Computed values

NaLiMg2F6 (Amm2), at 10 GPa by LDA -> volume 9.0 Å³ per atom
CrP (Fm-3m) by MACE-MPA-0 (machine-learned potential) -> volume 13.4 Å³ per atom [lab value: CrP (Pnma): volume 12.47 Å³/atom (diffraction)]
AgTe (P63/mmc) by PET-OMat-S (machine-learned potential) -> volume 25.5 Å³ per atom [lab value: AgTe (Pnma): volume 25.74 Å³/atom (diffraction)]
VTi3Si4 (Pmmm), +0.5% biaxial strain in the (001) plane by MACE-MPA-0 (machine-learned potential) -> volume 14.1 Å³ per atom
orthorhombic BaSrCoNiO$_{5}$ (Pmmm) by PBE -> volume 13.1 Å³ per atom
orthorhombic ZrSiO$_{4}$ (zirconium(IV) silicate) (Cmmm), at 3 GPa by PBEsol -> volume 10.2 Å³ per atom [lab value: ZrSiO4 (I41/amd) at ambient pressure: volume 10.88 Å³/atom (diffraction)]
rhombohedral GaB$_{4}$N$_{3}$P$_{2}$ (R3m) by GFN1-xTB (tight binding) -> volume 9.7 Å³ per atom
tetragonal ThSb$_{2}$ (thorium diantimonide) (P4/nmm) by r2SCAN -> volume 29.8 Å³ per atom [lab value: volume 28.97 Å³/atom (diffraction)]
tetragonal Rb$_{2}$PdCl$_{4}$ (rubidium tetrachloropalladate(II)) (P4/mmm), +1.6% biaxial strain in the (001) plane by PBE -> volume 34.9 Å³ per atom
beta-trisilicon tetranitride (P6$_{3}$/m), +2.25% uniaxial strain along [0001] by PET-OMAD-S+D3(BJ) (machine-learned potential) -> volume 10.5 Å³ per atom [lab value: unstrained Si3N4 (P63/m): volume 10.39 Å³/atom (150 K, diffraction)]
K6TaNbSe16 (C2), -2% biaxial strain in the (001) plane by PBE -> volume 31.2 Å³ per atom
PtNi4 (R-3m) by PBE -> volume 12.2 Å³ per atom